{"formula": "rhombohedral Au1 B1 Ba1 H4", "sg": "#160", "xc": "r²SCAN", "mean atomic volume [Å^3/atom]": 16.4}
{"formula": "monoclinic Fe1 Ga1 H2 O4", "sg": "#6", "xc": "r²SCAN+rVV10", "mean atomic volume [Å^3/atom]": 8.0}
{"formula": "orthorhombic Au1 F1 Se1 Sr1", "sg": "#67", "xc": "r²SCAN+rVV10", "mean atomic volume [Å^3/atom]": 20.6}
{"formula": "rhombohedral Bi2 Ge1 Te4", "sg": "#166", "xc": "optB86b-vdW", "mean atomic volume [Å^3/atom]": 32.4, "measured": "volume 29.61 Å³/atom (diffraction)"}
{"formula": "triclinic Li4 Mo1 O5", "sg": "#2", "xc": "r²SCAN", "mean atomic volume [Å^3/atom]": 8.8, "measured": "volume 8.91 Å³/atom (diffraction)"}
{"formula": "rhombohedral C1 In7 Nb2", "sg": "#166", "xc": "r²SCAN", "mean atomic volume [Å^3/atom]": 22.0}
{"formula": "cubic perovskite BaTiO₃", "xc": "r²SCAN", "mean atomic volume [Å^3/atom]": 12.7, "measured": "volume 12.86 Å³/atom (diffraction)"}
{"formula": "monoclinic Al1 Cl5 Li2", "sg": "#4", "xc": "r²SCAN+rVV10", "mean atomic volume [Å^3/atom]": 22.8}